crystal	space group	case	measured	theory	cell volume per atom [Å3/atom]
rhombohedral BaSr2Tl4O9	R32	-	-	DFT-PBEsol	16.2
Cu3AuAg	C2/c	-	-	DFT-PBEsol	13.7
Sr2TlTaO6	Fm-3m	-	-	HSEsol	13.9
rhombohedral KF2	R-3m	-	-	WC	20.7
tetragonal Ti2AgCu	P4mm	-	-	MS-PBEl	15.5
cubic NbV2	Fd-3m	-	-	DFT-PBEsol	14.7
orthorhombic LaInOSe2	Aem2	-	-	DFT-HSE06	23.1
Cs2HfCl6	Fm-3m	-	-	DFT-r2SCAN	32.1
monoclinic Ba4Tl3InSb4	Cm	-	-	DFT-r2SCAN	38.8
cubic Ti3Pt	Pm-3n	ε_biax = +1% in the (111) plane	unstrained Ti3Pt (Pm-3n): volume = 15.91 Å³/atom (diffraction)	DFT-HSE06	15.8
orthorhombic In4AlP4Sb	Imm2	-0.75% uniaxial deformation along [010]	-	DFT-r2SCAN	26.2
B2 CoFe	Pm-3m	-1.2% biaxial strain in the (110) plane	unstrained CoFe (Pm-3m): volume = 11.66 Å³/atom (diffraction)	MEAM (force field)	11.5